{"formula": "Fe3NiP2", "sg": "Pmn21", "case": "(100) surface, 5.3 Å film", "xc": "PBEsol", "net magnetization [μ_B/atom]": 0.81}
{"formula": "Te", "sg": "P3121", "case": "As substituting for Te, 1 in 27", "xc": "PBEsol", "remark": "doubtful: it includes the strain energy of another functional's geometry", "energy of substitution [eV]": 0.31}
{"formula": "Al2ScP3 (11-20) surface", "sg": "P-6m2", "case": "7.2 Å film", "xc": "PBE", "workfunction [eV]": 4.79}
{"formula": "rock salt BaSe (110) surface", "case": "9.4 Å film", "xc": "PBE", "surface energy per unit area [J m-2]": 0.57}
{"formula": "CuO", "sg": "P42/mmc", "case": "(101) surface, 7.6 Å film", "xc": "PBEsol", "mean distance to the closest neighbouring atom [Å]": 1.855, "separation of the film's two opposite outermost atomic planes [Å]": 6.066, "minimum distance between any two atoms [Å]": 1.820}
{"formula": "HgIn", "sg": "R-3m", "xc": "PBE", "length of lattice vector a [Å]": 3.564, "lattice parameter c [Å]": 14.75, "measured": "a = 3.576, c = 13.068 Å (diffraction)"}
{"formula": "ordered Mo0.5W0.5S1.5Se0.5", "sg": "P3m1", "case": "neutral missing Se atom (VSe) (next to 3 W), 36-atom cell, from the pure elements", "xc": "PET-OMat-S+D3(BJ) (machine-learned potential)", "defect formation energy [eV]": 2.95}
{"formula": "face-centered cubic Co", "case": "neutral interstitial C atom (C_i), 27-atom cell, from the pure elements", "xc": "PET-OMat-S (machine-learned potential)", "defect formation energy [eV]": 0.60}
{"formula": "TiWMoC2", "sg": "R3m", "case": "neutral H interstitial, 35-atom cell, from the pure elements", "xc": "r²SCAN", "defect formation energy [eV]": -0.37}
{"formula": "AlAg (11-20) surface", "sg": "P-6m2", "case": "8.8 Å film", "xc": "PBE", "remark": "doubtful: it includes the strain energy of another functional's geometry", "surface energy per unit area [J m-2]": 0.88}
{"formula": "Ti2MoWGe4Si4", "sg": "C2", "xc": "r2SCAN+rVV10", "density of states within about 0.4 eV of the Fermi energy [states/eV per atom]": 0.345}
{"formula": "ScLaSb (100) surface", "sg": "I4/mmm", "case": "4.5 Å film", "xc": "PBEsol", "workfunction [eV]": 3.11}
{"formula": "In6LaLi", "sg": "P4/mmm", "xc": "PBEsol", "density of states within about 0.4 eV of the Fermi energy [states/eV per atom]": 0.458}
{"formula": "InSbSe3", "sg": "R3m", "case": "sheet, 2 layers", "xc": "r2SCAN+D4", "remark": "doubtful", "ionization potential (IP) [eV]": 6.04}
{"formula": "Al2NP", "sg": "R-3m", "case": "substitutional C on the N site (CN), 14.3% C", "xc": "r²SCAN", "density of states within about 0.4 eV of the Fermi energy [states/eV per atom]": 0.148}
{"formula": "BaSi (001) surface", "sg": "Cmcm", "case": "4.1 Å film", "xc": "LDA", "workfunction [eV]": 1.85}